Computed values

Sn₂Pb₅Si (R3m, no. 160) / PET-OMat-S (machine-learned potential) / volume 38.6 Å³ per atom
SnSiO₄ (Cmmm, no. 65), +2% biaxial strain parallel to (010) / MACE-MPA-0 (machine-learned potential) / energy relative to the unstrained cell 16.50 meV/atom / mean in-plane stress, positive in tension 12.34 GPa
AuCu₅Sn₂ (Amm2, no. 38) / GGA-PBEsol / volume 14.7 Å³ per atom
NaAgSe (F-43m, no. 216) / r2SCAN+D3(BJ) / formation energy -0.68 eV per atom
ScAgSeTe (R-3m, no. 166) / DD-r2SCANH / calculated band gap 1.66 eV
CaMgGa3 (I-4m2) / GGA-PBEsol / phonon-limited resistivity at 300 K 15.3 μΩ cm
Ba₂HfS₂Se₂ (I4/mmm, no. 139) / SG4 / shear modulus (Hill average) 30.39 GPa / Young's modulus (Hill average) 77.77 GPa / elastic constant C11 133.0 GPa / elastic constant C12 29.62 GPa / elastic constant C13 25.40 GPa
La₂Ir₃Ge (R-3m, no. 166) / GGA-PBEsol / bulk modulus 165 GPa
Al₃AsSb₂ (P3m1, no. 156), pressure: 2 GPa / DD-PBE0 / calculated band gap 0.94 eV
scandium oxychloride (ScOCl) (Pmmn, no. 59) / r2SCAN+D3(BJ) (remark: without LO-TO splitting) / highest zone-center phonon 594 cm⁻¹
Ca₄Bi₆O₁₃ (Amm2, no. 38) / GGA-PBEsol / calculated smallest direct gap 1.805 eV; vs expt.: band gap = 2.82 eV (powder, diffuse reflectance)
MoFe2Al (Fm-3m) / GGA-PBEsol (remark: not the ground state) / density of states within about 0.2 eV of the Fermi level 0.928 states/eV per atom / mean Fermi velocity 1.866 10⁵ m/s / spin polarisation near the Fermi level 80.82 % / largest spin moment on one atom 0.449 μB
VPd₂Pt (P4/mmm, no. 123), -1.6% biaxial strain parallel to (100) / rSCAN / density of states within about 0.2 eV of the Fermi level 0.887 states/eV per atom / mean Fermi velocity 2.872 10⁵ m/s / spin polarisation near the Fermi level 71.23 % / largest spin moment on one atom 1.641 μB
La4PdAg3 (P4/mmm) / AM05 (remark: doubtful: it includes the strain energy of another functional's geometry) / formation energy -0.31 eV per atom
nickel monosilicide (NiSi) (Pmmn, no. 59) / HSE / volume 11.3 Å³ per atom; vs expt.: NiSi (Pnma): volume = 12.10 Å³/atom (diffraction)
CeAu2Al (Fm-3m) / r²SCAN / calculated band gap 0.00 eV
Sr₃Sc₂O₅Te (P4/mmm, no. 123) / SevenNet-l3i5 (machine-learned potential) / volume 17.9 Å³ per atom
Cs2SeF2Cl4 (I4/mmm), +0.75% uniaxial strain along [110] / r²SCAN / static dielectric constant 7.1
ThIn2F6 (P-62m) / r²SCAN / volume 17.3 Å³ per atom
MgPb2I6 (C2/m), +3% uniaxial strain along [010] / HSE12s / calculated smallest direct gap 3.345 eV
Sr₂CuInO₃Se (P4/nmm, no. 129) / evGW0@r2SCAN / calculated band gap 1.51 eV; vs expt.: band gap = 1.88 eV (powder, diffuse reflectance)
RbAgTe (P-6m2, no. 187) / vdW-DF3-opt2 / lowest optical phonon at the zone centre (negative if imaginary) 55.73 cm⁻¹
CaLiBi (I4/mmm, no. 139) / optB86b-vdW / density of states within about 0.2 eV of the Fermi level 0.290 states/eV per atom
SrNbP₂O₈ (C2/m, no. 12) / GGA-PBEsol / formation energy -2.60 eV per atom